First-principles data

Formula & Space group & Case & Functional & Computed bandgap [eV] & experimental value \\
\hline
NbNO₂F₆ & C2/m & at 1.5 GPa & HSE06+D3(BJ) & 6.02 & - \\
monoclinic yttrium(III) oxide & - & +4.5% biaxial strain in the (010) plane & vdW-DF & 3.90 & unstrained Y2O3 (Ia-3): band gap = 5.6 eV (approximate value) \\
InGaSeTe & R3m & - & HSE12 & 0.50 & - \\
indium(II) sulfide (InS) & P4₁2₁2 & - & HSE06 & 2.88 & InS (β, orthorhombic, Pnnm): band gap = 2.07 eV (indirect) \\
tetragonal lanthanum orthovanadate & I4₁/amd & - & HSE06 & 4.65 & LaVO4 (monoclinic monazite, P21/c): band gap = 3.5 eV (powder) \\
Mo₅Cu₃Ni₂ & Cm & at 10 GPa & HSE06 & 0.00 & - \\
Sc₃GaAlSb₅ & Imm2 & - & r2SCAN & 0.84 & - \\
La₂GeI₂ & R3̄m & at 6 GPa & HSE06 & 0.38 & - \\
C6H7NO3 & P21/m & at 3 GPa & HSE06+D3(BJ) & 3.94 & - \\
Pb₂Mg₂SeTe₃ & P4̄m2 & - & LAK & 0.78 & - \\
Ag₂ZnSiO₄ & Pc & +1.5% biaxial strain in the (010) plane & HSE06 & 2.25 & - \\
manganese diboride (MnB₂) & P6/mmm & on the lattice of NbB2 & WC & 0.00 & unstrained MnB2 (P6/mmm): band gap = 0 eV (a metal, no gap) \\
ZnSbP & R3m & - & LDA (VWN) & 0.00 & - \\
W₂MoSe₃STe₂ & P1 & Cm order with 42% unlike pairs & HSE06+D3 & 1.33 & - \\
C₆H₁₂N₂PdS₄ & P1̄ & - & r2SCAN+rVV10 & 2.42 & - \\
α-boric oxide & P3₁21 & +3% uniaxial strain along [0001], other dimensions held & LDA & 6.13 & unstrained B2O3 (α, hexagonal, P3121): band gap = 9.0 eV \\
Li₂SrGeS₃Se & Cm & on the lattice of Li2BaGeS3Se & HSE06 & 3.07 & - \\
CsZnCdBO₃Cl₂ & R3 & at 0.5 GPa & TM & 3.10 & - \\
SrTl₂As₂ & R3̄m & - & HSE06 & 0.00 & - \\
Co₆NiGe₄ & P3m1 & - & optB86b-vdW & 0.00 & - \\
Ag₂HfTeO₆ & R3 & - & LDA & 0.71 & - \\
CuGeSiP3 & Cm & -2.25% biaxial strain in the (100) plane & HSE06 & 0.00 & - \\
W₄Ir₂PtAg & Pmm2 & -1% biaxial strain in the (001) plane & vdW-DF-cx & 0.00 & - \\
C₂₈H₂₂O₂S₄ & P2₁/c & at 3 GPa & SCC-DFTB+LJ (tight binding) & 1.19 & - \\